First-principles data

* YTaN2 (space group R-3m, No. 166): DFT (PBEsol) volume 11.9 Å³/atom
* KNa2Au3Sb2 (space group R-3m): N12-SX volume 26.7 Å³/atom
* RbLiGeF6 (space group P312, No. 149): DFT (PBEsol) volume 15.6 Å³/atom
* Al3InTe4 (space group Pm-3m, No. 221): DFT (r2SCAN) volume 26.4 Å³/atom
* In5Sb3Se3 (space group Pmm2, No. 25): hybrid DFT (HSE06) volume 34.5 Å³/atom
* Ca2Ag3Au (space group R-3m, No. 166): DFT (r2SCAN) volume 21.8 Å³/atom
* lead(II) telluride (PbTe) (space group P63/mmc, No. 194): WC volume 41.3 Å³/atom [lab value: PbTe (Fm-3m): volume = 33.73 Å³/atom (diffraction)]
* CaLaGaSi (space group Amm2, No. 38): PET-MAD-S 1.6 (machine-learned potential) volume 26.1 Å³/atom
* RbO2Cl (space group Cmcm, No. 63), (001) in-plane biaxial strain of -0.5%: DFT (r2SCAN) volume 19.9 Å³/atom
* Cs6AgAu3I2 (space group I4mm, No. 107): MACE-MPA-0+D3(BJ) (machine-learned potential) volume 41.2 Å³/atom
* Br4I3Cl (space group Imm2, No. 44): PET-OMAD-S+D3(BJ) (machine-learned potential) volume 30.8 Å³/atom
* Os3As2 (space group P-3m1): DFT (r2SCAN) volume 15.6 Å³/atom